Hg₆Se₅Te in P3m1 / r2SCAN+rVV10 / V/N: 30.0 Å³/atom
Ca₂ScNbO₆ in Fm3̄m / r2SCAN / ΔEf: -3.28 eV per atom
VFe₃O₆ in R3 / HSE06 (remark: not the ground state; doubtful) / highest spin magnetic moment among all atomic sites: 4.217 Bohr magnetons
Mg₂Zn₃O₅ in I4̄m2 / PET-OMAD-S+D3(BJ) (machine-learned potential) / V/N: 11.6 Å³/atom
PdPtNi2 in P4/mmm, on the lattice of FePtNi2 / LDA / magnetic moment: 0.22 μB/atom
beryllium hydride in I4̄2d, ε_[100] = -1.2%, uniaxial / BEEF-vdW / calculated smallest valence-to-conduction band gap at the same k-point: 6.443 eV
KNa2SbO4 in I-42m / r2SCAN / density: 3.481 g/cm^3 / avg. NN distance rNN: 2.105 Å / lattice parameter along the a axis: 5.888 Å / c-axis length: 7.452 Å / mean distance between the antimony site and the 4 closest atoms: 1.893 Å
Cd₃Al₂GaSb₃Te₃ in Cm / r2SCANh / calculated electronic band gap: 1.50 eV
K₄CdAs₂ in R3̄m, at a pressure of 6 GPa / LAK / V/N: 31.2 Å³/atom; vs observed: K4CdAs2 (R-3m) at ambient pressure: volume 38.42 Å³/atom (diffraction)
TaNbMo₆ in P4/mmm, (100) plane strained biaxially by -1% / PET-MAD-S 1.6 (machine-learned potential) / E_strain: 2.805 meV/atom / mean in-plane stress (negative in compression): -2.899 GPa
Ti₂Co in I4/mmm / PBEsol / V/N: 13.7 Å³/atom; vs observed: Ti2Co (Fd-3m): volume 12.70 Å³/atom (diffraction)
Ru2HfGe2 in I4/mmm, on the lattice of Co2HfGe2 / mBEEF / N(E) within ~0.2 eV of EF: 0.657 states/eV per atom
CaLa2SnO in P4/mmm / r2SCAN / ΔEf: -1.66 eV per atom
Pt₂SiGe₃ in P3m1, constrained to the Sn₂SiGe₃ lattice / LDA (remark: doubtful: a control may not isolate what it is meant to, or may not be quite as described) / N(E) within ~0.2 eV of EF: 0.429 states/eV per atom
LaAuAl in Imm2 / PBEsol / ΔEf: -0.75 eV per atom
Cd5Se3Te2 in Imm2, +1.6% biaxial strain in the (010) plane / bond-order (force field) / min. optical phonon freq. at Γ (imag. as negative): 44.31 cm^-1
Sb₂SeS₃ in Cm / rVV10 / V/N: 26.7 Å³/atom
half-Heusler MnCoTe, ε_[111] = +3%, uniaxial / LDA / magnetic moment: 1.33 μB/atom
CaLaZn4 in F-43m / PET-OMat-S (machine-learned potential) / min. optical phonon freq. at Γ (imag. as negative): 97.95 cm^-1
Ca₂MgNi₂ in Immm / PET-OMat-S (machine-learned potential) / V/N: 20.9 Å³/atom
Ta₂WAl₃ in R3̄m / rev-vdW-DF2 / V/N: 16.1 Å³/atom
HgGaSSe in R3m / r2SCAN+D3(BJ) (remark: doubtful: two programs disagree under rVV10) / c-axis length: 47.38 Å
BaCaMo2N2 in P-4m2 / HSE06 / calculated electronic band gap: 0.00 eV
zirconium diselenide in R3̄m, (0001) plane strained biaxially by -0.75% / optB88-vdW / E_strain: 1.225 meV/atom / mean in-plane stress (negative in compression): -0.952 GPa